Simulation summary

Within r2SCANh, ZnGeTeO6 (P312) is found to have a calculated band gap of 3.82 eV.
Hf2V3Co (R-3m) was studied in r2SCAN, where its energy of formation equals -0.15 eV/atom.
Within r2SCAN, ordered Cd$_{0.5}$Zn$_{0.5}$S (#115) is found to have a volume of 22.3 Å³/atom.
AgMnPO$_4$ (#2) was studied in r2SCAN+U, where its calculated least direct gap equals 2.17 eV.
Within r2SCAN+rVV10, the (101) Tl$_2$CdBr$_2$Cl$_2$ surface (#40) (remark: perhaps lowered by a distortion) is found to have a surface energy of 0.29 J/m2.
Within r2SCAN, the neutral Si vacancy (VSi) in Na$_4$SiO$_4$ (#2) (Si-rich) is found to have a defect formation energy of 13.94 eV.
The Pd interstitial (Pd$_{\mathrm{i}}$) in Ruddlesden-Popper Ba$_2$ZrO$_4$ was studied in r2SCAN, against HSE06's band edges, where its defect's donor level, below the conduction-band bottom equals 2.42 eV and its defect's deepest level, from the nearer band edge equals 2.18 eV.
ZnZr6N4 (Cmcm) was studied in r2SCAN, where its mean energy of a set of vacancies equals 1.30 eV.
Within r2SCAN+U, the (110) FeV$_2$O$_6$ surface (#15) is found to have an adsorption energy of H on an anion of -0.36 eV.
CaZrSi2O7 (C2) was studied in HSE06, where its calculated least direct gap equals 6.64 eV.
Within r2SCAN, Zr5Fe4As4 (R3m) is found to have a largest atomic moment of 1.80 μB, a magnetisation of 0.00 T, a size of the spin polarisation at Fermi level of 0.00 % and a lead of parallel spins over the best other order of -15 meV per magnetic atom.
Within a hydrogen-like model (on r2SCAN+rVV10's band mass), the Sb interstitial (Sb$_{\mathrm{i}}$) in Ca$_4$Bi$_2$O (#139) (remark: a hydrogen-like estimate) is found to have a defect's acceptor level by DD-RSH-CAM, above the valence-band top of 0.01 eV and a defect's deepest level by DD-RSH-CAM, from the nearer band edge of 0.01 eV.
Within evGW0, orthorhombic ZnGeN$_2$ is found to have a calculated band gap of 3.67 eV. Measurements on it find a band gap of 3.4 eV (beta-NaFeO2-type orthorhombic, powder, UV-vis diffuse reflectance).
PrPt4In (F-43m) was studied in r2SCAN, where its shear modulus equals 52 GPa and its Young's modulus equals 140 GPa.
GdPd$_3$ (#221) was studied in r2SCAN (remark: the magnetic order is undecided), where its net moment equals 0.00 μB/atom. In the lab, it shows a saturation moment per atom of 1.75 μB (cubic AuCu3 type, 1.8 K, isothermal magnetisation).
Within PBEsol, the (100) bcc V surface is found to have a work function of 3.85 eV. As measured, V (Im-3m) has a work function of 4.12 eV (thermionic).